We ran r²SCAN on V10Ge3Si3 (Fmm2) and found that its atomic volume is 13.4 A^3/atom.
When HfZr4C4 (C2/m) is calculated with r²SCAN, the atomic volume is 14.4 A^3/atom.
When β-disodium disulfide (P63/mmc) is calculated with r²SCAN+rVV10, the atomic volume is 21.5 A^3/atom. Experiment gives Na2S2 (R-3m) a volume of 26.23 Å³/atom (diffraction).
When CaGeF6 (Fm-3m) is calculated with r²SCAN, the atomic volume is 16.5 A^3/atom.
We ran r²SCAN on Ru5CuAl6 (Immm) and found that its atomic volume is 13.2 A^3/atom.
We ran PBEsol on Heusler ScCu2In (Fm-3m) and found that its atomic volume is 15.8 A^3/atom. As measured, it has a volume of 16.09 Å³/atom (diffraction).
When Hf6NiSb2 (P-62m) is calculated with r²SCAN, the atomic volume is 20.5 A^3/atom.
We ran HSE06 on K2SiP2 (Ibam) and found that its atomic volume is 27.3 A^3/atom.
We ran HSE06 on CuMg2AlSe4 (I-4) and found that its atomic volume is 24.1 A^3/atom.
We ran HSEsol on InAsS3 (Cmc21) and found that its atomic volume is 21.9 A^3/atom.
We ran rev-vdW-DF2 on LiSr2Ge (R3m) and found that its atomic volume is 34.5 A^3/atom.
When ZrPd2 (Immm) is calculated with r²SCAN+rVV10, the atomic volume is 16.9 A^3/atom.
When Sc2W2C3 (C2/m) is calculated with r²SCAN, the atomic volume is 12.9 A^3/atom.
When Pt2GaSb (P-6m2) is calculated with r²SCAN+rVV10, the atomic volume is 18.6 A^3/atom.
We ran r²SCAN on SrCu5P3 (Cmcm) and found that its atomic volume is 15.1 A^3/atom.
We ran r²SCAN on ScNb2O6 (P42/mnm) and found that its atomic volume is 11.9 A^3/atom.
We ran r²SCAN0 on double perovskite barium lutetium tantalate and found that its atomic volume is 14.6 A^3/atom.
When Mg2WPt9 (P4/mmm) is calculated with r²SCAN, the atomic volume is 15.2 A^3/atom.
When K2SnTe2 (Cmc21) is calculated with r²SCAN+rVV10, the atomic volume is 38.0 A^3/atom.
When Sc2SbTe (P63/mmc) is calculated with r²SCAN, the atomic volume is 25.6 A^3/atom.
When Y3Au4Zn2 (Imm2) is calculated with r²SCAN, the atomic volume is 20.9 A^3/atom.
We ran r²SCANh on Pb5Zr3Ti2O15 (PZT 60/40) (Cm) and found that its atomic volume is 13.7 A^3/atom.
We ran r²SCAN+D4 on Bi2Sb2Se3 (R-3m) and found that its atomic volume is 30.1 A^3/atom.
We ran r²SCAN+rVV10 on pyrite-type MgTe2 (Pa-3) and found that its atomic volume is 29.2 A^3/atom. Experimentally, it has a volume of 28.89 Å³/atom (diffraction).